formula; symmetry; system; method; remark; result; experiment
rock-salt PbTe; Fm-3m; neutral Pb vacancy, Pb-rich; r2SCAN+rVV10; -; formation energy E_f 2.12 eV; -
orthorhombic CoOs; Pmma; (101) surface plane; r2SCAN; -; WF 4.73 eV; -
orthorhombic Th2Al3Si4; Cmce; (010) surface plane; RPBE; on (010), next to Al and Th; dissociative adsorption barrier of gas-phase N2 (RPBE) 1.16 eV; -
monoclinic Hf6IrMo11O48; Cm; -; r2SCAN+rVV10; the magnetic order is undecided; total magnetic moment per atom 0.02 μB per atom; -
Ca2Rh12Ge7; P-6; -; r2SCAN; -; formation energy from the elements -0.67 eV per atom; -
silver hollandite (AgMn4O8); -; -; HSE06; -; formation energy from the elements -1.49 eV per atom; -
hexagonal InZr3N2; P63/mmc; face: (0 0 1), rich: N; r2SCAN; -; "surface energy of the most stable (001) termination in the N-rich limit 1.00 J m⁻²; work function of the most stable (001) termination in the N-rich limit 4.04 eV"; -
CsCl-type LaAg; Pm-3m; -; r2SCAN; -; mean atomic volume 27.8 Å3/atom; volume 26.58 Å³/atom (diffraction)
hexagonal TaRhGa; P63/mmc; (21-30) surface plane; r2SCAN; -; E_surf 2.17 J m⁻²; -
tetragonal MgScSe2; P4/mmm; spin-restricted; r2SCAN; -; mean atomic volume 20.6 Å3/atom; -
monoclinic ZnH6C5O4; P2/c; -; HSE06; -; theoretical energy gap 6.76 eV; -
MnPt5Ge; P4/mmm; -; r2SCAN; -; theoretical energy gap 0.00 eV; -
tetragonal ordered CdSn0.5Si0.5P2; I-4; Mo(Si) center; the study of a defect in HSE06 (with r2SCAN's lattice and size correction); -; "depth of the defect donor level from the conduction band edge (HSE06 hybrid functional) 1.40 eV; defect acceptor charge transition level (CTL) relative to EV from the HSE06 hybrid functional 1.57 eV; deepest defect level from the nearest band edge (HSE06) 0.57 eV"; -
cubic manganese(II) chromite; Fd-3m; -; r2SCAN+U; -; total magnetic moment per atom 0.14 μB per atom; saturation moment per atom 0.171 μB (spinel)
Dy3U2Ru4; C2/m; (001) surface; r2SCAN; -; WF 3.43 eV; -
KFeTi3O8; Cm; -; r2SCAN+U; -; theoretical minimum direct band gap 2.74 eV; -
orthorhombic PtVO4; Cmmm; -; r2SCAN+U; -; B0 265 GPa; -
orthorhombic InAl2N3; Cmc21; -; the study of doping limits (r2SCAN, against HSE06's band edges); -; "n-type doping limit below the CBM -0.60 eV; lowest Fermi level attainable by p-type doping, referenced to the VBM 0.35 eV"; -
tetragonal BiIn3Te2; I4/mmm; -; r2SCAN+rVV10; -; total magnetic moment per atom 0.00 μB per atom; -
orthorhombic UWO5; P2221; -; r2SCAN; -; total magnetic moment per atom 0.00 μB per atom; -
tetragonal LiMnZn6; P4/mmm; -; r2SCAN; -; "site magnetic moment (max.) 3.58 Bohr magnetons; volume magnetization μ0M 0.00 T; spin polarization ratio at the Fermi energy (absolute value) 0.00 %; E(lowest non-FM order) − E(FM) -23 meV per magnetic atom"; -
chalcopyrite magnesium silicon arsenide; -; (110) surface plane; r2SCAN; on (110), next to As and Mg; r²SCAN co-adsorption energy of adjacent H2 fragments 0.76 eV; -
monoclinic LiIrCu; C2/m; V(Cu)^{0} center; r2SCAN; -; vacancy-induced change in total magnetic moment 1.82 Bohr magnetons; -
Cs2Mn2C12O12·2H2O; P21/c; -; r2SCAN; -; mean atomic volume 11.9 Å3/atom; -